| Crystal | Space group | Case | Method | Remark | Result | measured |
|---|---|---|---|---|---|---|
| AlSb | P1 | neutral Sb vacancy (site 5 of 5), 30-atom cell | PBEsol | - | mean outward NN displacement Δr around the defect 0.258 Å; largest atomic shift in the host crystal 0.309 Å | - |
| Y2Ni8GaAl | Cmmm | - | PBEsol | - | near-Fermi-level density of states (DOS, window half-width ≈ 0.4 eV) 0.657 states/eV per atom | - |
| Na$_{2}$TaNbS$_{6}$ | R3 | - | PBE | - | ΔE$_{f}$ -0.91 eV per atom | - |
| Na$_{3}$Cl$_{2}$Br | I4/mmm | - | r2SCAN | - | ΔE$_{f}$ -2.02 eV per atom | - |
| tetrataenite (NiFe) | - | (101)-oriented surface, film 8.2 angstroms in thickness | PBE | - | near-Fermi-level density of states (DOS, window half-width ≈ 0.2 eV) 0.916 states/eV per atom; spin polarisation near the Fermi level -65.18 %; largest local magnetic moment (spin contribution) 2.819 μB | - |
| In$_{7}$Bi | P-6m2 | substitutional Pb on the In site (Pb$_{\mathrm{In}}$) (site 3 of 3), with 7.14% lead | LDA | doubtful: the k-mesh, or the interpolation on it, may be too coarse | near-Fermi-level density of states (DOS, window half-width ≈ 0.4 eV) 0.455 states/eV per atom | - |
| galena (PbS) | Fm-3m | (001) surface, 6.0 Å film | LDA | doubtful: it includes the strain energy of another functional's geometry | specific surface energy 0.23 J m-2 | - |
| alpha-MgH$_{2}$ | - | - | PBEsol | - | Voigt–Reuss–Hill shear modulus 32.75 GPa; modulus of elasticity (Hill average) 81.25 GPa; C$_{11}$ 68.99 GPa; C$_{12}$ 41.74 GPa; C$_{13}$ 31.58 GPa; C$_{33}$ 133.6 GPa | - |
| GaP | - | slab cut parallel to the (10-10) plane, approximately 10 Å thick, with Sb on the outermost P sites | AM05 | doubtful | near-Fermi-level density of states (DOS, window half-width ≈ 0.2 eV) 0.110 states/eV per atom | - |
| AuBr | P42/ncm | under -1.6% of biaxial strain in the (001) plane | PBE+D3(BJ) | - | unit-cell parameter a 4.138 Å; lattice constant c 12.60 Å | unstrained AuBr (P42/ncm): a = 4.296, c = 12.146 Å (diffraction) |
| Fe$_{2}$Co$_{3}$Cu$_{3}$ | P4mm | - | PBEsol | - | unit-cell parameter a 3.554 Å; lattice constant c 6.953 Å | - |
| Zr$_{2}$As$_{3}$PS$_{12}$ | Pm | - | PBE | - | calculated density 2.695 g/cc; mean nearest-neighbour (NN) spacing 2.186 Å; unit-cell parameter a 7.146 Å; b 9.626 Å; lattice constant c 7.374 Å; conventional-cell β 91.56 ° | - |